First-principles data

At the MACE-MPA-0 (machine-learned potential) level, manganese iron boride (MnFe7B4) (Amm2, no. 38) (2.5 GPa) shows a volume of 8.8 Å³ per atom.

In experiments on WO3 (P21/c), the band gap is 2.7 eV. At the LDA level, tetragonal WO3 (P4/nmm, no. 129) shows a theoretical band gap of 0.51 eV.

At the PBE+D3(BJ) level, TaNbSSe3 (P3m1, no. 156) (ε_biax = -1.5% in the (0001) plane) shows a strain normal to the (0001) plane of 0.770 %.

According to PBEsol, GeSi2 (P-3m1) has a volume of 20.8 Å³ per atom.

At the PBE level, Zn2GeSiN4 (Pc) (-1% uniaxial strain along [001]) shows a mean electron mass of 0.25 electron masses.

Experimentally, MoSSe (P3m1) has a band gap of 1.96 eV (film, 1 layer, 13 K, scanning tunnelling spectroscopy). According to B3LYP, MoSSe (P-6m2, no. 187) (1 GPa) has a theoretical band gap of 1.51 eV.

At the GFN1-xTB (tight binding) level, Ti4NbN5 (I4/m) shows a volume of 8.6 Å³ per atom.

At the PBEsol level, an ultrathin sheet of W2S3Se (+0.75% in-plane biaxial strain) shows a mean distance to the nearest neighbour of 2.422 Å, a height between the outermost atoms of 3.273 Å, a shortest distance from W to its first shell of neighbours of 2.397 Å and a longest distance from W to its first shell of neighbours of 2.528 Å.

At the PBE+U level, strontium iron vanadium oxide (Sr4FeV2O10) (I4/mmm, no. 139) shows a net moment of 0.35 μB per atom.

According to MACE-MPA-0 (machine-learned potential), CoCu3 intermetallic (P-6m2, no. 187) has a shear modulus (Hill average) of 50.91 GPa, a Young's modulus (Hill average) of 135.9 GPa, an elastic constant C11 of 218.6 GPa, an elastic constant C12 of 132.2 GPa, an elastic constant C13 of 72.81 GPa and an elastic constant C33 of 246.3 GPa.

According to PBE, RuMo intermetallic (R-3m, no. 166) has an energy of formation of 0.13 eV per atom.

In the lab, Fe3O4 (Fd-3m) shows a formation enthalpy of -1118 kJ/mol (magnetite, 298 K). According to PBEsol, cubic Fe3O4 has an energy of formation of -1.34 eV per atom.

According to r²SCAN+D4, bismuth antimonide (Bi3Sb) (Cm, no. 8) (remark: doubtful) has a density of states within about 0.2 eV of the Fermi level of 0.062 states/eV per atom.

According to SCAN, tantalum molybdenum nitride (TaMoN2) (Imm2, no. 44) has a theoretical band gap of 0.00 eV.

At the PBE level, Zn3SSeTe (P3m1, no. 156) shows a mean electron mass of 0.09 electron masses.

At the PBE level, gallium aluminum nitride (GaAlN2) (P3m1, no. 156) (-1.5% uniaxial deformation along [0001]) shows a lowest optical phonon at the zone centre (negative if imaginary) of 183.3 cm⁻¹.